With HSE06, we obtain for Na2In3Br5 [C2/m] a calculated min. direct gap of 2.525 eV. Calculations on Ga2GeTe [I-42d] with PBEsol yield a G_Hill of 30.21 GPa, a Young's modulus (Voigt–Reuss–Hill average) of 75.81 GPa, a second-order elastic constant C11 of 79.06 GPa, a second-order elastic constant C12 of 38.28 GPa and a second-order elastic constant C13 of 36.94 GPa. Calculations on Cu8SF6 [R-3] with r2SCAN yield a heat of formation of -0.98 eV atom⁻¹. Calculations on the V-Rh compound V2Rh3 [Immm] with vdW-DF-cx yield an electronic density of states near the Fermi level (within about 0.2 eV) of 1.068 states/eV per atom. Calculations on C2HgN2S2 [P21/c] (constrained to the C2HgN2Se2 lattice) with r2SCAN+D3(BJ) (remark: without LO-TO splitting) yield a top zone-centre optical mode of 2190 cm⁻¹. Experimentally, unstrained C2HgN2S2 (C2/m) has a highest zone-centre phonon of 2112 cm⁻¹ (Raman spectroscopy). Calculations on Na2BaSnO4 [I-42m] with PBEsol yield a bulk modulus B of 61 GPa. Calculations on the hafnium zirconium nitride Hf2Zr3N4 [P-3m1] with SevenNet-0 (machine-learned potential) (remark: doubtful: the cell is unstable against strain in DFT) yield a bulk modulus B of 182 GPa. With r2SCAN+D3(BJ), we obtain for the vanadium selenide V2Se [P4/nmm] an atomic volume of 15.5 Å³/atom. With optB88-vdW, we obtain for the barium copper silicide BaCu2Si [Pmmn] an atomic volume of 21.3 Å³/atom. Calculations on Ga3AlAs3Sb [R3m] with PBEsol yield an atomic volume of 24.2 Å³/atom. Calculations on LuSc2Co3C6 [C2] with HSE06 yield a heat of formation of -0.26 eV atom⁻¹. Calculations on the Sr-Mg-Sc compound SrMg4Sc [F-43m] with PET-OMat-S (machine-learned potential) yield a lowest ω_opt(Γ) (< 0 if imaginary) of 103.0 cm⁻¹. Calculations on ZnAl2SeTe3 [P1] with r2SCAN yield an atomic volume of 29.3 Å³/atom. Calculations on BeZn3TeS3 [R3m] with HSE12 yield an atomic volume of 20.4 Å³/atom. With PET-OMAD-S (machine-learned potential), we obtain for the strontium aluminum carbide SrAl2C2 [P-3m1] an atomic volume of 13.9 Å³/atom. With r2SCAN, we obtain for MgSn2Se2Te [P3m1] a density ρ of 5.564 g/cm^3, an average nearest-neighbor distance of 2.917 angstrom, a unit-cell parameter a of 4.235 angstrom, a c of 10.52 angstrom and an avg. NN distance at the Mg site (6 neighbors) of 2.919 angstrom. Calculations on orthorhombic CsPbBr3 [Pnma] (+2.4% uniaxial strain along [100]) with r2SCAN yield a lowest ω_opt(Γ) (< 0 if imaginary) of 18.82 cm⁻¹, a mean clamped-ion dielectric constant of 3.602 and an orientationally averaged refractive index in the long-wavelength limit of 1.898. With r2SCAN+D4, we obtain for Cs4Ag2PAs [Amm2] (remark: doubtful) an average electron effective mass of 0.40 m₀. With HSE06, we obtain for the sodium sulfide NaS [P-1] an atomic volume of 24.9 Å³/atom. In the lab, NaS (R-3m) shows a volume of 26.23 Å³/atom (diffraction). Calculations on the strontium indium oxide Sr3InO [Pm-3m] (biaxial ε_∥ = +2%, (001) plane) with SevenNet-l3i5 (machine-learned potential) (remark: without LO-TO splitting) yield a top zone-centre optical mode of 242 cm⁻¹. With r2SCAN, we obtain for Ge3As4 [Fd-3m] an electronic density of states near the Fermi level (within about 0.4 eV) of 0.511 states/eV per atom and a frequency of the highest optical mode at Γ in the computed cell of 218.6 cm⁻¹. With HSE06, we obtain for YAgOSe [R-3m] (remark: without LO-TO splitting) a top zone-centre optical mode of 498 cm⁻¹. With PBEsol, we obtain for the La-Mg-Zn-Al compound LaMgZn2Al2 [P-3m1] a bulk modulus B of 68 GPa. With r2SCAN, we obtain for Ga7AlN5As3 [P3m1] (-4.5% (0001) biaxial strain, out-of-plane dimension fixed) (remark: without LO-TO splitting) a top zone-centre optical mode of 664 cm⁻¹.